Computed values

ordered Tl4Al2SiTe1.5S5.5 (space group P1) by r2SCAN+rVV10 -> average volume per atom 27.5 Å³ per atom
Al6Mg10B (space group P-3m1) by DFT (r2SCAN) -> average volume per atom 19.0 Å³ per atom
Ga8BeMg3Te16 (space group P-4) by DFT (r2SCAN) -> average volume per atom 31.7 Å³ per atom
KNaTiO4 (space group C2/c) by hybrid DFT (HSE06) -> average volume per atom 13.5 Å³ per atom
Ti2BO (space group R-3m) by DFT (r2SCAN) -> average volume per atom 10.2 Å³ per atom
Ta7BiSr12O32 (space group P1) by hybrid DFT (HSE06) -> average volume per atom 15.5 Å³ per atom
Sc11Ga4SnO24 (space group P1) by hybrid DFT (HSE06) -> average volume per atom 11.5 Å³ per atom
AgNbO3 (space group R3c) by DFT (r2SCAN) -> average volume per atom 12.3 Å³ per atom [experiment: AgNbO3 (Pbcm): volume = 12.15 Å³/atom (292 K, diffraction)]
Mg3SiO4F2 (space group P-1) by hybrid DFT (HSE06) -> average volume per atom 10.2 Å³ per atom [experiment: Mg3SiO4F2 (Pnma): volume = 10.38 Å³/atom (296 K, diffraction)]
AlRh4Fe5 (space group Amm2) by DFT (r2SCAN) -> average volume per atom 13.0 Å³ per atom
TiTa2Si6 (space group C222) by r2SCAN+rVV10 -> average volume per atom 14.2 Å³ per atom
HoMo2SbO9 (space group C2/c) by DFT (r2SCAN) -> average volume per atom 15.4 Å³ per atom